Calculated properties

Compound & Symmetry & Case & observed & Functional & Remark & Result \\
\hline
NbMnRuIr & F$\bar{4}$3m & - & - & r²SCAN & - & average volume per atom 15.0 Å³/atom \\
ordered PtGe$_{0.5}$Si$_{0.5}$ & Cm & with the lattice vectors of Sn$_2$GeSi & - & mBEEF & doubtful: the cell isn't fully relaxed & N(E) within ~0.2 eV of E$_F$ 0.388 states/eV per atom; Fermi velocity averaged over the Fermi surface 7.095 10⁵ m/s \\
Rb2AuH5 & I4mm & - & - & r²SCAN & - & lowest optical-branch frequency at the BZ center (negative for an imaginary mode) 63.52 1/cm; mean clamped-ion dielectric constant 2.958; n$_{avg}$ (long-wavelength limit, mean over directions) 1.720 \\
WB$_2$ & R$\bar{3}$m & - & - & MACE-MPA-0 (machine-learned potential) & - & lowest optical-branch frequency at the BZ center (negative for an imaginary mode) 110.9 1/cm \\
Ir$_2$CoAl$_4$ & R$\bar{3}$m & - & - & r²SCAN & - & calculated bandgap 0.00 eV \\
InAu2AsS4 & P1 & at 6 GPa & - & GGA-PBEsol & without LO-TO splitting & highest phonon wavenumber at q = 0 (without LO–TO splitting) 372 1/cm \\
Zn2Cd3Se2Te3 & Imm2 & at 2 GPa & - & r²SCAN & without LO-TO splitting & highest phonon wavenumber at q = 0 (without LO–TO splitting) 205 1/cm \\
Li$_5$NbO$_5$ & C2/m & - & - & GGA-PBEsol & - & calculated bandgap 3.15 eV \\
PtSe$_2$ & Fd$\bar{3}$m & - & PtSe2 (P-3m1): thermal conductivity = 4.6 W/(m K) (give or take 0.7, along c, at room temperature, by frequency-domain thermoreflectance, on a bulk crystal) & r²SCAN & doubtful & mean κ$_{lat}$ (T = 300 K) 24.42 W m⁻¹ K⁻¹; lattice thermal conductivity (κ$_{xx}$ + κ$_{yy}$ + κ$_{zz}$)/3 at 300 K with one isotope per element 25.24 W m⁻¹ K⁻¹ \\
TiNbRu$_3$Al & Amm2 & - & - & MACE-MPA-0 (machine-learned potential) & - & lowest optical-branch frequency at the BZ center (negative for an imaginary mode) 127.7 1/cm \\
SrYAl$_4$ & F$\bar{4}$3m & - & - & OFR2 & - & N(E) within ~0.2 eV of E$_F$ 0.570 states/eV per atom \\
Ti$_5$Pd & P4/mmm & - & - & BLYP & doubtful: it relaxed to a cell whose proportions differ from the given one's by over 8% & ΔH$_f$ -0.19 eV atom⁻¹ \\
K$_2$PdS$_2$ & Immm & - & - & GGA-PBEsol & - & cell length a 3.602 Å; b lattice parameter 6.993 Å; c 9.304 Å; ρ 3.525 g cm⁻³; average nearest-neighbor distance ⟨d$_{NN}$⟩ 2.700 Å \\
GaSeS & Pmna & - & - & r²SCAN & - & ΔH$_f$ -0.58 eV atom⁻¹ \\
VTaC & P2$_1$/m & - & - & GGA-PBEsol & - & compression modulus 242 GPa \\
Zn$_6$SSe$_2$Te$_3$ & Pm & - & - & r²SCAN & - & average volume per atom 24.9 Å³/atom \\